inverse weberite MnFeF5·2H2O: theory against experiment

Volume: calculated: r2SCAN+U 10.56 Å³/atom | experiment: 10.21 Å³/atom (diffraction); 10.67 Å³/atom (diffraction)
Curie-Weiss temperature: calculated: r2SCAN+U -365 K | experiment: -267 K (powder, magnetic susceptibility)
Net moment: calculated: r2SCAN+U 0 μB/atom | experiment: 0.192 μB (saturation moment per atom, powder, spontaneous moment, low temperature, magnetization)